DFT results

Calculations on Cd4 Mg1 S1 Te4 (R3m) with r2SCAN+SOC yield an average volume per atom of 32.8 Å3/atom.

With PBEsol, we obtain for Ge5SSe3Te (R3m) (R3m order with 7% unlike pairs) a relative energy vs. the R3m ordering with 29% heteroatomic pairs of 0.279 meV/atom.

Calculations on Li6UO6 (R-3m) (+3% biaxial strain in the (0001) plane) with TASK (remark: doubtful) yield a direction-averaged hole mass mh (harmonic mean) of 2.484 m₀.

Calculations on Cu4Se (P-421c) with PBEsol yield a theoretical density of 7.921 g/cm3, an avg. NN distance rNN of 2.371 Å, a lattice parameter along the a axis of 4.637 Å, a c-axis length of 6.496 Å and an average distance from the Cu site to its 12 nearest neighbors of 2.759 Å.

With WC, we obtain for C3 Mo2 N1 Ti2 (R-3m) (with the lattice vectors of Ti₂Cr₂C₃N) a density of electronic states g(E) within roughly 0.2 eV on either side of the Fermi level of 0.294 states/eV per atom.

With r2SCAN, we obtain for Co1 Rh1 Si2 Sr2 (P-4m2) ((001) plane strained biaxially by +2.4%) (remark: doubtful) a strain-induced change in total energy of 12.04 meV/atom.

With HSE12s, we obtain for Pb₃O₄ (lead(II,IV) oxide) (Pbam) (+1% (001) biaxial strain, out-of-plane dimension fixed) a calculated band gap Eg of 2.11 eV. Experimentally, unstrained Pb3O4 (red lead, P42/mbc) has a band gap of 2.14 eV.

With PBEsol, we obtain for Mo3 Si2 W3 (R32) ((0001) plane strained biaxially by +1%) a density of electronic states g(E) within roughly 0.2 eV on either side of the Fermi level of 0.460 states/eV per atom, a strain-induced change in total energy of 4.105 meV/atom and a mean in-plane stress (negative in compression) of 4.493 GPa.

Calculations on Au1 Hf1 Mn1 Rh1 (F-43m) with LDA yield a density of electronic states g(E) within roughly 0.2 eV on either side of the Fermi level of 0.760 states/eV per atom, an average electron speed at the Fermi level of 5.012 10⁵ m/s, a spin polarization P close to the Fermi level of -23.03 % and a largest local spin magnetic moment μ_spin of 3.761 μ_B.

With HSE06, we obtain for C4 Cr2 Nb1 Ta1 (Imma) (ordered, space group Imma, 46% unlike pairs) (remark: doubtful: it includes the strain energy of another functional's geometry) an energy per atom referenced to the P2/m atomic arrangement of 19.53 meV/atom.

With HSE06, we obtain for Ni1 O3 Sb1 (Pnma) (remark: not the ground state) a magnetization M of 0.34 μB per atom.

Calculations on C1 Cl3 F3 Si1 (C2/m) with LDA (remark: doubtful: it includes the strain energy of another functional's geometry) yield a formation energy per atom of -1.57 eV per atom.

With BEEF-vdW, we obtain for Au7 Co1 (I4/mmm) (remark: doubtful: it includes the strain energy of another functional's geometry) a formation energy per atom of 0.18 eV per atom.

Calculations on Co1 Mo1 Nb1 Ti1 (Imm2) with PBEsol+DMFT yield a max. long-lived d moment (PM state) of 0.377 μ_B, a max. instantaneous d moment of 1.753 μ_B and a mass enhancement m*/m of 1.352.

Calculations on Co10 Fe1 Ni1 (Pmm2) (under an applied pressure of 20 GPa) with PBEsol yield an average volume per atom of 9.7 Å3/atom.

Calculations on Fe3Sn (P63/mmc) with PBEsol+SOC yield a magnetization M of 1.64 μB per atom. As measured, Fe3Sn (P63/mmc) has a net moment of 1.7 μB/atom (at 2 K, by SQUID magnetometry, on a single crystal).

With PBEsol, we obtain for Ag3 Zr1 (Pm-3m) (with the lattice vectors of VAg₃) a density of electronic states g(E) within roughly 0.2 eV on either side of the Fermi level of 1.400 states/eV per atom and an average electron speed at the Fermi level of 2.615 10⁵ m/s.

Calculations on C1 Ta3 (Cmcm) with r2SCAN (remark: doubtful: two programs disagree under PBEsol) yield a real refractive index (589 nm) of 3.745, an Im(ñ) at 589 nm of 3.299 and an Im(ñ) at 193 nm of 2.577.

Calculations on Nb2 Si4 Ta1 W4 Zr1 (Amm2) with r2SCAN yield an average volume per atom of 15.5 Å3/atom.

With LDA, we obtain for Ni1 Pd2 Sc4 Zn1 (R-3m) (remark: doubtful: it includes the strain energy of another functional's geometry) a formation energy per atom of -0.65 eV per atom.

Calculations on Ta₂AlC MAX phase with PBEsol yield an average volume per atom of 14.1 Å3/atom.

With HSE06, we obtain for Cs2CoSeSF (Cm) (+2% uniaxial strain along [11-20]) an average volume per atom of 23.5 Å3/atom.

With PBEsol, we obtain for Heusler TiCo₂Al (Fm-3m) (ε_[001] = +3%, uniaxial) a theoretical density of 6.652 g/cm3, an avg. NN distance rNN of 2.501 Å, a shortest Ti–X distance (X in the first shell) of 2.501 Å, a largest Ti–ligand distance in the first coordination shell of 2.501 Å and a mean transverse normal strain of -1.108 %.

With r2SCAN, we obtain for Al6 Cu1 Ni1 Rh2 (Amm2) a calculated band gap Eg of 0.00 eV.